Computed values

| compound | symmetry | system | method | remark | result | experiment |
|---|---|---|---|---|---|---|
| GaAlNAs | P3m1, #156 | - | r²SCAN | - | density of states within about 0.2 eV of the Fermi energy 0.130 states/eV per atom | - |
| TiNbN₂ | P4/mmm, #123 | - | LAK | doubtful | average vF 7.843 10⁵ m/s | - |
| Ge5Si3 | P3m1 | - | r²SCAN | - | atomic volume 22 A^3/atom | - |
| CsCl-type IrAl | - | - | r²SCAN | - | average vF 4.198 10⁵ m/s; elastic modulus C44 143.2 GPa | - |
| TaNbS₂Se₂ | - | nanosheet, biaxially strained in plane by +1.6% | LDA | - | avg. NN distance rNN 2.495 Å; geometric thickness (center to center of the outermost atoms) 3.354 Å; shortest Se–X distance (X in the first shell) 2.579 Å; distance from Se to its farthest first-shell neighbor 2.586 Å | - |
| SnZrGe₂Se₈ | Pmm2, #25 | at 2 gigapascals | PBE+D3(BJ) | - | lattice parameter along the a axis 3.641 Å; cell length b 5.268 Å; length of lattice vector c 14.18 Å; mass density 6.026 g/cc; avg. NN distance rNN 2.586 Å; shortest Se–X distance (X in the first shell) 2.488 Å | - |
| Mn₂AsPS₆ | - | nanosheet, biaxially strained in plane by +3% | GGA-PBEsol | doubtful | E_vac − E_VBM 5.0 eV | - |
| AuHgPb8 | C222 | - | SevenNet-l3i5 (machine-learned potential) | - | formation enthalpy 0.0 eV atom⁻¹ | - |
| Ta₂NbMoC₄ | C2/m, #12 | (100)-plane biaxial strain: +0.75% | GGA-PBEsol | - | distance from Mo to its farthest first-shell neighbor 2.229 Å; lattice strain Δd/d0 of the (100) planes -0.591 % | - |
| rutile SnO2 | P42/mnm | +2% biaxial strain in the (001) plane | GGA-PBE | - | atomic volume 13 A^3/atom | unstrained SnO2 (P42/mnm): volume = 11.92 Å³/atom (diffraction) |
| WSSe | P-6m2 | +0.8% biaxial strain in the (0001) plane | r²SCAN+D3(BJ) | - | atomic volume 19 A^3/atom | - |
| W₄S₇Se | P3m1, #156 | uniaxial strain ∥ [112̄0]: -3% | optB88-vdW | - | computed smallest direct gap 1.468 eV | - |
| Zr₃TiO₈ | Pmm2, #25 | - | GGA-PBEsol | - | formation enthalpy -3.4 eV atom⁻¹ | - |
| Li₂Gd₂FeGa₈ | I4/mmm, #139 | - | PBE+U | - | total magnetic moment per atom 1.0 Bohr magnetons per atom | - |
| LaAuGe | P6₃mc, #186 | - | SevenNet-l3i5 (machine-learned potential) | - | formation enthalpy -0.9 eV atom⁻¹ | - |
| AgAlSe₂ | Pm, #6 | - | GGA-PBEsol | - | atomic volume 22 A^3/atom | AgAlSe2 (I-42d): volume = 23.83 Å³/atom (diffraction) |
| PtCoSi₂ | P4/mmm, #123 | - | GGA-PBEsol | - | atomic volume 12 A^3/atom | - |
| NbC | P6₃/mmc, #194 | lattice fixed to that of NbN | PET-OMAD-S (machine-learned potential) | - | bulk modulus K 377 GPa | unstrained NbC (Fm-3m): bulk modulus = 296 GPa |
| In2Ga2AlSb5 | F222 | - | PET-OMAD-S (machine-learned potential) | - | atomic volume 31 A^3/atom | - |
| Zr₂HfN₃ | P3̄m1, #164 | - | GGA-PBEsol | - | elastic modulus C33 438.2 GPa; elastic modulus C44 204.9 GPa; Poisson's ratio νH in the Hill approximation 0.249; longitudinal wave velocity of the polycrystalline aggregate 7.180 km/s; shear sound speed (polycrystalline) 4.150 km/s; Debye temperature derived from elastic moduli 604.7 K | - |
| WMoTe₄ | P6̄m2, #187 | (0001)-plane biaxial strain: -2.4% | rev-vdW-DF2 | - | atomic volume 25 A^3/atom | - |
| hexagonal close-packed Tl | - | (0001)-plane biaxial strain: +0.5% | GGA-PBE | doubtful: the k-mesh, or the interpolation on it, may be too coarse | atomic volume 32 A^3/atom | unstrained Tl (P63/mmc): volume = 28.57 Å³/atom (297 K, diffraction) |
| Sr₂CdTeO₆ | C2/m, #12 | lattice fixed to that of Sr₂MgTeO₆ | GGA-PBEsol | - | avg. NN distance rNN 2.019 Å; average of the 6 shortest interatomic distances from the Cd site 2.160 Å | - |
| ZrWN₂ | P6̄m2, #187 | at 7.5 gigapascals | GGA-PBE | - | atomic volume 11 A^3/atom | - |